DFT results

compound & space group & functional & cell volume per atom [Å3/atom] & measured \\
\hline
Zn3Ga2Sn2SiN8 & Pc & DFT-r2SCAN & 12.1 & - \\
monoclinic NaB$_{3}$C$_{2}$N$_{2}$ & #6 & r2SCAN+rVV10 & 11.0 & - \\
tetragonal LiSiBO$_{4}$ & #82 & DFT-r2SCAN & 9.4 & volume 9.29 Å³/atom (diffraction) \\
Cs4Zn3As2S2 & Cccm & HSE06+D3 & 28.4 & - \\
monoclinic NaLaMgTeO$_{6}$ & #4 & DFT-r2SCAN & 12.1 & - \\
tetragonal YRu$_{2}$P$_{2}$ & #139 & DFT-r2SCAN & 15.6 & - \\
Pt6Ga5Al & P-62m & DFT-r2SCAN & 16.8 & - \\
Th2CdZnAs2N2 & R-3m & r2SCAN+rVV10 & 19.8 & - \\
MnSb2O6 & P-31m & r2SCANh & 12.1 & volume 12.16 Å³/atom (298 K, diffraction) \\
orthorhombic Y$_{2}$BiScS$_{6}$ & #73 & DFT-r2SCAN & 25.1 & - \\
orthorhombic Si & #52 & DFT-r2SCAN & 20.6 & Si (Fd-3m): volume 20.02 Å³/atom (diffraction) \\
tetragonal UZrC$_{2}$ & #141 & DFT-r2SCAN & 14.3 & - \\
SrCu2O3 & Cmmm & r2SCAN+U & 13.2 & - \\
trigonal NiW$_{4}$S$_{8}$ & #164 & DFT-r2SCAN & 17.5 & - \\
HfMo3Cl10 & C2/m & r2SCAN+rVV10 & 28.0 & - \\
cubic CsPbCl$_{3}$ & - & DFT-r2SCAN & 36.5 & volume 35.22 Å³/atom (diffraction) \\